Simulation summary

With r²SCAN, we obtain for InAuO in P4/mmm (remark: doubtful: it relaxed to a cell whose proportions differ from the given one's by over 8%) a cell volume per atom of 18 Å^3/atom. With LDA, we obtain for Rb2AgSbCl6 in Fm-3m (-2.4% biaxial strain in the (111) plane) a cell volume per atom of 27 Å^3/atom. With SevenNet-l3i5 (machine-learned potential), we obtain for Sr2NbSnO6 in P4/mmm a cell volume per atom of 14 Å^3/atom. Experimentally, unstrained HfO2 (P21/c) has a volume of 11.53 Å³/atom (diffraction). Calculations on tetragonal HfO2 (uniaxial [001] strain of +1%) with PBEsol yield a cell volume per atom of 11 Å^3/atom. Calculations on InGa2P3 in Cmc21 (uniaxial [100] strain of +2%) with PET-OMAD-S (machine-learned potential) yield a cell volume per atom of 22 Å^3/atom. With PBEsol, we obtain for ZrNbN2 in P4/mmm a cell volume per atom of 11 Å^3/atom. Calculations on BaPbHf2O6 in I4mm with LDA yield a cell volume per atom of 14 Å^3/atom. Calculations on Ba2SrTi3O9 in Cmmm (uniaxial [001] strain of -0.75%) with rigid-ion Morse (force field) yield a cell volume per atom of 13 Å^3/atom. Calculations on Pb3Sn2O7 in I4/mmm with SevenNet-l3i5 (machine-learned potential) yield a cell volume per atom of 15 Å^3/atom. Experimentally, BaTiO3 (Pm-3m) has a volume of 12.89 Å³/atom (diffraction). With PBE, we obtain for cubic BaTiO3 in Pm-3m a cell volume per atom of 13 Å^3/atom. With PET-OMat-S (machine-learned potential), we obtain for Be2Os in P63/mmc a cell volume per atom of 10 Å^3/atom. As measured, unstrained AuIn2 (Fm-3m) has a volume of 22.91 Å³/atom (diffraction). Calculations on AuIn2 in Fm-3m ((001) plane strained biaxially by +0.5%) with PBEsol yield a cell volume per atom of 23 Å^3/atom. When unstrained Sn (I4/mmm) is measured, the volume is 29.51 Å³/atom (diffraction). With SCAN, we obtain for bct Sn in I4/mmm (uniaxial [100] strain of -1.2%) a cell volume per atom of 27 Å^3/atom. With PBE, we obtain for Ga4PAs3 in P3m1 (at 3 GPa) a cell volume per atom of 22 Å^3/atom. Calculations on Pb2Si3C3Sn2 in R3m with MACE-MPA-0 (machine-learned potential) yield a cell volume per atom of 19 Å^3/atom. Calculations on Ti2RhGa in Pmmm with PBEsol yield a cell volume per atom of 15 Å^3/atom. With rVV10, we obtain for PdTaNbSe6 in Cm ((001) plane strained biaxially by -0.75%) a cell volume per atom of 23 Å^3/atom. Experimentally, CsPbBr3 (Pm-3m) has a volume of 40.45 Å³/atom (diffraction). Calculations on cubic perovskite CsPbBr3 with PET-OMat-S (machine-learned potential) yield a cell volume per atom of 43 Å^3/atom. When unstrained PbTiO3 (P4mm) is measured, the volume is 12.68 Å³/atom (298 K, diffraction). With PBE, we obtain for tetragonal PbTiO3 in P4mm (+1.6% biaxial strain in the (001) plane) (remark: doubtful: it relaxed to a cell whose proportions differ from the given one's by over 8%) a cell volume per atom of 14 Å^3/atom. With PBE, we obtain for SnGeSb4Se8 in Cm a cell volume per atom of 29 Å^3/atom. With PET-MAD-S 1.6 (machine-learned potential), we obtain for Au2Ag3Cu3 in P4mm a cell volume per atom of 15 Å^3/atom. Calculations on NaLi3H4 in Pmmm with r²SCAN (remark: doubtful) yield a cell volume per atom of 9 Å^3/atom. Calculations on CoCuAl2 in Cmme (-1.5% biaxial strain in the (001) plane) with PBE yield a cell volume per atom of 12 Å^3/atom. With LDA, we obtain for GeSSe in P-3m1 ((0001) plane strained biaxially by +1.5%) a cell volume per atom of 20 Å^3/atom.